Calculated properties

compound	space group	experimental value	functional	result
C15 Fe<sub>2</sub>Lu	-	ordered moment 1.67 μB (for Fe, polarized neutron scattering)	r2SCAN+D3	spin moment of Lu 0.46 μB; spin moment of Fe 2.47 μB
hexagonal Lu	P6<sub>3</sub>/mmc	-	revPBE+D3	spin moment of Lu 0.00 μB